Measurements on Ba (Im-3m) find a volume of 62.50 Å³/atom (5 K, diffraction). OFR2 gives hexagonal close-packed elemental barium (started as hcp) a volume of 62.0 Å³ per atom.

r2SCAN gives monoclinic Cs<sub>2</sub>BrClF<sub>4</sub> in P2/m, No. 10 a volume of 27.1 Å³ per atom.

r2SCAN gives tetragonal AlGe<sub>2</sub>Sb in I-42d, No. 122 a volume of 26.4 Å³ per atom.

Measurements on WSi2 (I4/mmm) find a volume of 13.48 Å³/atom (diffraction). PBEsol predicts that hexagonal tungsten silicide has a volume of 13.3 Å³ per atom.

PBEsol gives monoclinic Li<sub>2</sub>SnGeSe<sub>4</sub> in Cm, No. 8 a volume of 23.3 Å³ per atom.

LDA gives MAX-phase Ta<sub>2</sub>GaC a volume of 13.7 Å³ per atom.

HSE12s predicts that tetragonal Ga<sub>4</sub>C<sub>2</sub>SSe in I-4, No. 82 has a volume of 16.3 Å³ per atom.

TM gives monoclinic Mg<sub>2</sub>CdTe<sub>3</sub> in Cc, No. 9 a volume of 33.5 Å³ per atom.

PET-OMat-S (machine-learned potential) gives orthorhombic WNb<sub>5</sub> in Cmmm, No. 65 a volume of 17.9 Å³ per atom.

PET-OMAD-S (machine-learned potential) gives In3Ga2P4Sb in R3m a volume of 24.8 Å³ per atom.

PBEsol+D3(BJ) gives MgCdS2 in R3m (+1.5% biaxial strain in the (0001) plane) a volume of 23.6 Å³ per atom.

r2SCAN gives hexagonal LaPtP in P-6m2, No. 187 a volume of 21.2 Å³ per atom.

LDA gives trigonal Sn<sub>2</sub>PbSi in P3m1, No. 156 (at 1.5 GPa) a volume of 29.3 Å³ per atom.

PBEsol gives triclinic Ga<sub>6</sub>N<sub>2</sub>Sb<sub>3</sub>As in P1, No. 1 a volume of 20.7 Å³ per atom.

PBEsol gives tetragonal TiNbN<sub>2</sub> in I4<sub>1</sub>/amd, No. 141 a volume of 9.9 Å³ per atom.

PBEsol predicts that rhombohedral Cu<sub>3</sub>SbTeS<sub>3</sub> in R3m, No. 160 has a volume of 20.8 Å³ per atom.

PBEsol predicts that D019 Ti<sub>3</sub>In in P6<sub>3</sub>/mmc, No. 194 has a volume of 17.5 Å³ per atom.

PET-OMAD-S (machine-learned potential) gives cubic MgHfIrTl in F-43m, No. 216 a volume of 17.9 Å³ per atom.

HSE06 predicts that BaSrZnSb2 in Cmc21 has a volume of 34.1 Å³ per atom.

MACE-MPA-0 (machine-learned potential) gives orthorhombic CoNiFe in Imm2, No. 44 a volume of 11.3 Å³ per atom.

HSEsol+SOC gives tetragonal K<sub>2</sub>Li<sub>2</sub>STe in P4mm, No. 99 a volume of 24.9 Å³ per atom.

PET-MAD-S 1.6 (machine-learned potential) predicts that orthorhombic V<sub>2</sub>Pt in Fmmm, No. 69 has a volume of 13.9 Å³ per atom.

PBEsol gives Sr2ZrMnO6 in Fm-3m (remark: not the ground state) a volume of 12.2 Å³ per atom.

HISS gives orthorhombic La<sub>2</sub>NiZn in Amm2, No. 38 (+3% biaxial strain in the (001) plane) a volume of 27.0 Å³ per atom.